Q: What does RS-DDH give for AlBAs2 in P-4m2 (+0.5% biaxial strain in the (001) plane)?
A: The theoretical band gap is 1.24 eV.

Q: What does revPBE0 give for SnBr2I2 in C2/c?
A: The theoretical band gap is 3.84 eV.

Task: estimate the HSE06 result for GaBiTeSe in Cm.
Answer: theoretical band gap 0.49 eV

Task: estimate the HSE06 result for Sr4Ir4AlSnSi2 in I4mm.
Answer: theoretical band gap 0.00 eV

Task: estimate the HSE06+D3(BJ) result for 2H-TaSe2 in P63/mmc (+0.8% uniaxial strain along [1-100]).
Answer: theoretical band gap 0.00 eV
Experimentally, unstrained TaSe2 (2H, P63/mmc) has a band gap of 0 eV (a metal, no gap).

Task: estimate the GW (G0W0 from r2SCAN) result for Hg2MnZnS2Se2 in P1 (+1.5% biaxial strain in the (001) plane).
Answer: theoretical band gap 1.06 eV

Task: estimate the PBEsol+DMFT result for Ir5Ni in P4/mmm (+1% biaxial strain in the (110) plane).
Answer: theoretical band gap 0.00 eV

Task: estimate the HSE06 result for half-Heusler TiPtGe (-3% biaxial strain in the (110) plane).
Answer: theoretical band gap 1.46 eV

Task: estimate the PBE0 result for LaAuOS in Cmme.
Answer: theoretical band gap 2.27 eV

Q: What does MS1 give for Zn6SnO8 in Fm-3m?
A: The theoretical band gap is 1.27 eV.

Task: estimate the HISS result for B4P2AsSb in P-4m2.
Answer: theoretical band gap 1.63 eV

Q: What does PBEsol give for Au3SnSb2 in I4/mmm?
A: The theoretical band gap is 0.00 eV.

Q: What does HISS give for tau-MnAl in P4/mmm (-0.5% uniaxial strain along [100])?
A: The theoretical band gap is 0.00 eV.

Task: estimate the HSE06 result for CdSnAs2 in P-4m2.
Answer: theoretical band gap 0.00 eV
Experiment gives CdSnAs2 (I-42d) a band gap of 0.22 eV (polycrystal, 98% dense, thermal activation of high-temperature resistivity).

Q: What does HSE06 give for Ba4LaNd3N4 in I4mm?
A: The theoretical band gap is 0.00 eV.

Q: What does LAK give for WPd3In2 in P4/mmm?
A: The theoretical band gap is 0.00 eV.

Task: estimate the PBEsol result for ordered Cs0.2K0.4Na0.4H in C2/m.
Answer: theoretical band gap 2.39 eV

Q: What does PBEsol give for Zr3TiO8 in P-43m (-0.8% biaxial strain in the (001) plane)?
A: The theoretical band gap is 3.44 eV.

Q: What does HSE06+D3(BJ) give for ordered ZrS1.5Se0.5 in P-3m1?
A: The theoretical band gap is 1.00 eV.

Q: What does r2SCAN give for SrVZnF6 in P312?
A: The theoretical band gap is 1.28 eV.

Task: estimate the WC result for AlS in Pnnm.
Answer: theoretical band gap 1.76 eV

Task: estimate the HISS result for Ti4MoIr3 in I4/mmm.
Answer: theoretical band gap 0.00 eV

Task: estimate the r2SCAN result for Ge3N4 in P31c (+3.6% biaxial strain in the (11-20) plane, other dimensions held).
Answer: theoretical band gap 2.04 eV

Q: What does vdW-DF3-opt2 give for Nb4AuZnC2 in P-6m2 (on the lattice of Nb4AuAlC2)?
A: The theoretical band gap is 0.00 eV.

Q: What does HSE06 give for half-Heusler ErPtBi?
A: The theoretical band gap is 0.00 eV.

Q: What does r2SCAN give for Ta2V2CN3 in Pmm2?
A: The theoretical band gap is 0.00 eV.

Q: What does PBEsol give for ordered Cd0.75Zn0.25S0.5Te0.5 in P3m1 (at 1.5 GPa) (remark: doubtful: the gap is so narrow that the bands may be crossed or inverted)?
A: The theoretical band gap is 0.08 eV.

Q: What does SCAN0 give for AgAl2Te3I in Cm?
A: The theoretical band gap is 2.91 eV.

Q: What does HSE06 give for ordered MgNi2As0.5P1.5 in Amm2 (+1.8% shear strain between [100] and [001])?
A: The theoretical band gap is 0.00 eV.

Task: estimate the HSE06 result for ZnCd3Se2Te2 in Cmm2.
Answer: theoretical band gap 1.42 eV

Task: estimate the PBEsol result for Ti3Co2Ag3 in P-62m (on the lattice of Ti3Co2Cu3).
Answer: theoretical band gap 0.00 eV

Q: What does DD-PBE0 give for CaInI3 in Cmcm?
A: The theoretical band gap is 4.12 eV.